A 2D form of gallium monoselenide was studied in HSE06 hybrid DFT, where its electron affinity χ equals 3.18 eV. Within revPBE, a sheet of GeCrTe3 is found to have an electron affinity χ of 4.49 eV. Within DFT-LDA, the (11-20) facet of InGaNAs (#156) (3.8 Å slab) is found to have an electron affinity χ of 3.97 eV. Within r2SCAN meta-GGA, the (10-10) facet of zinc monoxide (5.7 Å slab) is found to have an electron affinity χ of 4.23 eV. Measurements on it find an electron affinity of 4.6 eV ((10-10) face). Within vdW-DF, the (001) facet of clinopyroxene magnesium metagermanate (#15) (7.7 Å slab) is found to have an electron affinity χ of 4.74 eV. The (11-20) surface of Na2PdC2 (P-3m1) (4.5 Å film) was studied in DFT (PBEsol), where its electron affinity χ equals 1.94 eV. The (010) facet of monoclinic hafnium(IV) oxide (10.3 Å slab) was studied in RPBE, where its electron affinity χ equals 1.85 eV. In experiments on HfO2 (phase not stated), the electron affinity is 2.5 eV. The (010) surface of Sb4Se3Te3 (C2/m) (8.3 Å film) was studied in HSE06 hybrid DFT, where its electron affinity χ equals 3.85 eV. The (100) facet of trirutile-type magnesium ditantalate (7.1 Å slab) was studied in DFT (PBEsol), where its electron affinity χ equals 4.76 eV. The (110) surface of SrMgSe2 (P4/mmm) (14.8 Å film) was studied in DFT (PBEsol), where its electron affinity χ equals 3.47 eV. A 2D form of Sc6Se3Te4S2 was studied in DFT (PBEsol) (remark: doubtful), where its electron affinity χ equals 4.81 eV. The (100) facet of t-zirconium(IV) oxide (7.2 Å slab) was studied in PW91, where its electron affinity χ equals 2.40 eV. When ZrO2 (phase not stated) is measured, the electron affinity is 2.4 eV. The (11-20) surface of ScCuTe2 (P3m1) (8.5 Å film) was studied in HSE03, where its electron affinity χ equals 3.70 eV. The (010) facet of ordered Hf0.5Zr0.5O2 (#11) (3.6 Å slab) was studied in HSE06@PBE, where its electron affinity χ equals 1.82 eV. A 2D form of ordered Zr0.5Ti0.5Se0.5S2.5 (#6) (thickness 1 layer) was studied in r2SCAN meta-GGA (remark: doubtful), where its electron affinity χ equals 5.15 eV. Within HSEsol, the (110) surface of HfSi2C3 (Cmc21) (14.9 Å film) is found to have an electron affinity χ of 3.09 eV.